First-principles data

Calculations on trigonal Ni₂HfZrS₆ (space group #156) with r2SCAN+rVV10 yield a ρ of 5.16 g/cc, a ΔE vs. competing phases of 76 meV atom⁻¹, a cohesion energy of 5.30 eV/atom and an electronic DOS g(E_F) of 0.26 per eV per atom.
With r²SCAN, we obtain for tetragonal Y₂Cu₂O₅ (space group #141) an atomic volume of 13.4 Å3/atom. Experimentally, Y2Cu2O5 (Pna21) has a volume of 13.14 Å³/atom (diffraction).
With r²SCAN, we obtain for hexagonal Pa₂OsAl₃ (space group #194) an atomic volume of 18.7 Å3/atom.
With GGA-PBEsol, we obtain for Hf4Mo3Mn5 (space group P-6m2) a computed band gap of 0.00 eV.
Calculations on tetragonal MgBe₂P₂ (space group #115) with r²SCAN yield an elastic shear modulus of 38.1 GPa and a Young's modulus E of 98.6 GPa.
Calculations on monoclinic BaPbSn (space group #10) with r2SCAN+rVV10 yield an atomic volume of 36.2 Å3/atom.
Calculations on monoclinic Mo₃TcO₁₁ (space group #8) with r2SCAN+U yield an energy of the FM state above the lowest magnetic order (collinear or noncollinear) of 166 meV per magnetic atom.
Calculations on monoclinic Hf₄S₅ (space group #8) with r2SCAN+rVV10 yield an atomic volume of 18.4 Å3/atom.
Calculations on hexagonal ZrTiVMn₃ (space group #186) with GGA-PBEsol yield a bulk modulus K of 207 GPa.
With PBEsol+DMFT at 600 K with a fixed double counting, we obtain for Nb3Fe3B (space group Fd-3m) (double counting: fixed, bands: pbesol, kelvin: 600) a magnetic-ion contribution to the states at the poorer edge of the DMFT gap (0 if there is no gap or a wide band sets it) of 0.00 %.
Calculations on rhombohedral Ti₃AlP₄ (space group #166) with r2SCAN+rVV10 yield an atomic volume of 15.7 Å3/atom.
Calculations on GeRuSiO6 (space group P1) with r²SCAN yield a formation energy from the elements of -1.94 eV/atom.
With r2SCAN+rVV10, we obtain for cubic Pb₃CdTeSe₃ (space group #221) an atomic volume of 29.1 Å3/atom.
With r²SCAN, we obtain for monoclinic Li₃WO₄(OH) (space group #9) a formation energy from the elements of -2.17 eV/atom.
Calculations on monoclinic LaNbS₄ (space group #14) with r2SCAN+rVV10 yield a formation energy from the elements of -1.59 eV/atom.
With r2SCAN+rVV10, we obtain for tetragonal ZnCrTiSe₃S (space group #76) a ρ of 5.04 g/cc, a ΔE vs. competing phases of 48 meV atom⁻¹, a cohesion energy of 4.14 eV/atom and an electronic DOS g(E_F) of 0.05 per eV per atom.